Computed values

Within DFT-r2SCAN, RuCuZn$_{2}$ in Fm$\bar{3}$m, cubic is found to have a ρ(300 K) of 6.1 μΩ-cm.

Pt$_{3}$PdSi$_{2}$ in Cm, monoclinic was studied in DFT-r2SCAN, where its lattice constant a equals 6.928 angstrom, its lattice parameter b equals 4.051 angstrom, its lattice constant c equals 6.930 angstrom, its density ρ equals 13.46 g/cc, its mean nearest-neighbor separation equals 2.462 angstrom and its cell angle beta (conventional cell) equals 108.4 degrees.

HgGa$_{2}$SeTe$_{3}$ in P1, triclinic was studied in optPBE-vdW, where its ΔE$_{f}$ equals -0.32 eV/atom.

Ti5MoN6 in P-62m was studied in PET-OMat-S (machine-learned potential) (remark: without LO-TO splitting), where its top zone-centre optical mode equals 636 cm-1.

Within PBEsol+DMFT, La2NiSb in Amm2 (on the lattice of Sc2NiSb) is found to have a largest screened d-shell local moment in the paramagnetic phase of 0.040 Bohr magnetons, an instantaneous d-shell moment (maximum over sites) of 0.981 Bohr magnetons and a quasiparticle mass enhancement 1/Z of 1.049.

Cd3Zn4Te7 in R3m was studied in DFT (LDA), where its mean atomic volume equals 29.9 Å3/atom.

HfSeH$_{2}$ in R$\bar{3}$m, rhombohedral was studied in MACE-MPA-0+D3(BJ) (machine-learned potential), where its Voigt–Reuss–Hill shear modulus equals 37.45 GPa, its isotropic Young's modulus in the Voigt–Reuss–Hill (VRH) scheme equals 92.01 GPa, its elastic constant C$_{11}$ equals 216.7 GPa, its elastic constant C$_{12}$ equals 74.59 GPa, its elastic constant C$_{13}$ equals 11.44 GPa and its elastic constant C$_{33}$ equals 44.75 GPa.

ordered InP$_{0.25}$As$_{0.25}$Sb$_{0.5}$ in P$\bar{4}$2m, tetragonal was studied in DFT-PBEsol, where its bulk elastic modulus equals 50 GPa.

Cu$_{5}$Ag in P$\bar{6}$m2, hexagonal was studied in DFT-PBEsol, where its ρ(300 K) equals 2.8 μΩ-cm.

AgAl$_{3}$As$_{2}$Se$_{2}$ in P$\bar{4}$m2, tetragonal was studied in DFT (LDA), where its mean atomic volume equals 23.3 Å3/atom.

LaTiAs2 in R-3m was studied in rMS-RPBEl, where its average DOS within approximately ±0.2 eV of the Fermi level equals 0.594 states/eV per atom and its Fermi-surface average of v$_{F}$ equals 3.899 10⁵ m/s.

Within DFT-r2SCAN, Ba2Mg2As2O in I4/mmm is found to have a hole conductivity effective mass (directional harmonic mean) of 0.520 m0.

Within DFT (LDA), ordered BaS$_{0.25}$Se$_{0.75}$ in P4/mmm, tetragonal is found to have an elastic Debye temperature θ$_{D}$ of 229.8 K.

PbCdSnS$_{3}$ in P3m1, trigonal (+1.5% biaxial strain in the (0001) plane) was studied in DFT-r2SCAN, where its min. optical phonon freq. at Γ (imag. as negative) equals 13.92 cm-1.

Within DFT-PBEsol, NbPdGe in I4mm, tetragonal is found to have a calculated bandgap energy of 0.00 eV.

FeSnF$_{6}$ in R$\bar{3}$, rhombohedral was studied in DFT-PBEsol, where its mean atomic volume equals 14.2 Å3/atom. Experimentally, it has a volume of 14.09 Å³/atom (diffraction).

Within GFN1-xTB (tight binding), anatase TiO$_{2}$ (-2% biaxial strain in the (100) plane) is found to have an energy difference ΔE with respect to the unstrained lattice of 3.539 meV atom⁻¹ and an avg. in-plane stress (+ = tension) of -3.103 GPa.

SbAsO$_{4}$ in I4$_{1}$/a, tetragonal was studied in DFT-PBEsol, where its mean atomic volume equals 12.1 Å3/atom. When SbAsO4 (P21/m) is measured, the volume is 14.65 Å³/atom (diffraction).

Within DFT-PBEsol, TiNbSi$_{2}$As$_{2}$ in P4mm, tetragonal is found to have a bulk elastic modulus of 152 GPa.

Within MACE-MPA-0 (machine-learned potential), Sc$_{4}$SnO$_{2}$Se in P$\bar{6}$m2, hexagonal is found to have a Voigt–Reuss–Hill shear modulus of 57.78 GPa, an isotropic Young's modulus in the Voigt–Reuss–Hill (VRH) scheme of 144.7 GPa, an elastic constant C$_{11}$ of 173.3 GPa, an elastic constant C$_{12}$ of 66.17 GPa, an elastic constant C$_{13}$ of 62.53 GPa and an elastic constant C$_{33}$ of 149.8 GPa.

Cs$_{2}$PbClI$_{2}$Br$_{3}$ in Fmm2, orthorhombic was studied in DFT-r2SCAN, where its ΔE$_{f}$ equals -1.37 eV/atom.

ScAgZn$_{2}$ in F$\bar{4}$3m, cubic was studied in MACE-MPA-0 (machine-learned potential), where its longitudinal sound velocity v$_{l}$ (polycrystalline) equals 3.950 km s⁻¹, its transverse wave speed c$_{T}$ in a polycrystalline solid equals 1.797 km s⁻¹ and its elastic Debye temperature θ$_{D}$ equals 233.9 K.

Within DFT-r2SCAN, Hg$_{4}$Zn$_{3}$Se$_{2}$Te$_{5}$ in R3m, rhombohedral (+2.4% biaxial strain in the (11-20) plane) is found to have a lattice constant a of 4.479 angstrom, a lattice constant c of 78.10 angstrom, a density ρ of 6.742 g/cc, a mean nearest-neighbor separation of 2.679 angstrom, a minimum distance from Te to its nearest neighbors of 2.672 angstrom and a maximum distance from Te to its first-shell neighbors of 2.868 angstrom.

KAcTe$_{2}$ in P6$_{3}$/mmc, hexagonal was studied in DFT-r2SCAN, where its mean atomic volume equals 42.1 Å3/atom.